First-principles data

Ti3Co3Ge2Si (space group P-62m), +0.5% biaxial strain in the (0001) plane by PBEsol → atomic volume 13.1 Å³ per atom
beta-InSe (space group P63/mmc), +0.8% biaxial strain in the (0001) plane by PBE+D3 → atomic volume 30.7 Å³ per atom
tin (space group Ia-3, No. 206) by GFN1-xTB (tight binding) → atomic volume 30.0 Å³ per atom; vs experimental value: Sn (I41/amd): volume = 27.06 Å³/atom (298 K, diffraction)
MgCd2ZnS4 (space group P3m1, No. 156), uniaxial strain ε = -3.6% along [11-20] by PET-MAD-S 1.6 (machine-learned potential) → atomic volume 22.9 Å³ per atom